First-principles data

1. KInS2 in P63/mmc: r2SCAN cell volume per atom 24 Å3/atom; vs expt.: KInS2 (C2/c): volume 27.91 Å³/atom (diffraction)
2. Ge2VO6 in C2/c: HSE06 cell volume per atom 13 Å3/atom
3. ilmenite-type NiMnO3 in R-3: r2SCAN cell volume per atom 9 Å3/atom
4. YAgS2 in R3m: HSE06+D3 cell volume per atom 23 Å3/atom
5. Y4RhAg in F-43m: r²SCAN+rVV10 cell volume per atom 25 Å3/atom
6. Zr2TaC2 in P3m1: r2SCAN cell volume per atom 15 Å3/atom
7. gadolinium orthoaluminate perovskite in Pnma: HSE06 cell volume per atom 10 Å3/atom; vs expt.: volume 10.38 Å³/atom (295 K, diffraction)
8. Tm5URu6 in Immm: r2SCAN cell volume per atom 19 Å3/atom
9. Cu2HgSnTe4 in I-4: r²SCAN+rVV10 cell volume per atom 30 Å3/atom
10. Ta2Se in P4/nmm: r2SCAN cell volume per atom 20 Å3/atom; vs expt.: volume 18.67 Å³/atom (diffraction)
11. Al2GeS in P-4m2: r2SCAN cell volume per atom 22 Å3/atom
12. Cu3Nb2O8 in P-1: PBEsol cell volume per atom 11 Å3/atom
13. Hf2Ti3Ga4 in P21/c: r2SCAN cell volume per atom 17 Å3/atom
14. Ho2Al3 in Fdd2: r2SCAN cell volume per atom 22 Å3/atom
15. Sc3VO6 in Ia-3: r2SCAN cell volume per atom 12 Å3/atom
16. Li2Pd2Al in R-3m: r²SCAN+rVV10 cell volume per atom 14 Å3/atom
17. LiSrN in P42/mmc: r2SCAN cell volume per atom 18 Å3/atom
18. Sc2RuGa8 in P4/mmm: r2SCAN cell volume per atom 17 Å3/atom
19. La7Rh3 in P63mc: r2SCAN cell volume per atom 29 Å3/atom
20. Hf2S3 in C2/m: r2SCAN cell volume per atom 20 Å3/atom
21. Sc3Te2Se2 in C2/m: r2SCAN cell volume per atom 26 Å3/atom
22. Lu3Ga5O12 in Ia-3d: r2SCAN cell volume per atom 11 Å3/atom
23. Pd5PbSe2 in I4/mmm: r²SCAN+rVV10 cell volume per atom 18 Å3/atom
24. Li2HfWO6 in R3: r2SCAN cell volume per atom 11 Å3/atom
25. CaMg15In8P8N32 in P1: r²SCANh cell volume per atom 12 Å3/atom
26. orthorhombic bismuth metasilicate in Cmc21: r2SCAN cell volume per atom 14 Å3/atom
27. barium metatantalate in Pmma: HSE06 cell volume per atom 14 Å3/atom
28. Ra3Zr2O7 in I4/mmm: r2SCAN cell volume per atom 17 Å3/atom
29. SrPtGe2 in Immm: r2SCAN cell volume per atom 21 Å3/atom
30. ScGeTe3 in P-31m: r²SCAN+rVV10 cell volume per atom 31 Å3/atom
31. Be32TeSe31 in P-43m: r2SCAN cell volume per atom 17 Å3/atom
32. Co4Pt in P21/m: r²SCAN+rVV10 cell volume per atom 12 Å3/atom